First-principles data

## PtCu3 [R-3m]
MEAM (force field) results
average volume per atom: 12.9 Å³/atom

## Ti3Co2Cu3 [P-62m]
GGA-PBEsol results
average volume per atom: 13.0 Å³/atom

## willemite-type Zn$_{2}$GeO$_{4}$
r²SCAN+D3(BJ) results
average volume per atom: 13.2 Å³/atom
lab value: volume 13.41 Å³/atom (diffraction)

## Ru4NiAl4Ge [Cm]
PET-OMat-S (machine-learned potential) results
average volume per atom: 13.3 Å³/atom

## USeO$_{5}$ [P2$_{1}$/m, no. 11]
r²SCAN+D3(BJ) results
average volume per atom: 15.1 Å³/atom
lab value: volume 15.22 Å³/atom (diffraction)

## SnGe$_{4}$S$_{2}$Te$_{3}$ [R3m, no. 160]
PET-OMAD-S (machine-learned potential) results
average volume per atom: 24.3 Å³/atom

## CuBC$_{4}$N$_{4}$ [P-43m, no. 215]
GGA-PBEsol results
average volume per atom: 15.5 Å³/atom

## LaFe$_{2}$PN [Cmcm, no. 63]
GGA-PBEsol results
average volume per atom: 13.1 Å³/atom

## NbCuAl [I4mm, no. 107]
r²SCAN results
average volume per atom: 14.7 Å³/atom

## Ta$_{4}$GaTe$_{3}$SeS$_{4}$ [R3m, no. 160]
PET-MAD-S 1.6 (machine-learned potential) results
average volume per atom: 24.1 Å³/atom

## Zr$_{4}$SnC$_{2}$Se [P-6m2, no. 187]
GGA-PBEsol results
average volume per atom: 16.8 Å³/atom

## Sc3SiSe2 [Immm]
GGA-PBEsol results
average volume per atom: 19.7 Å³/atom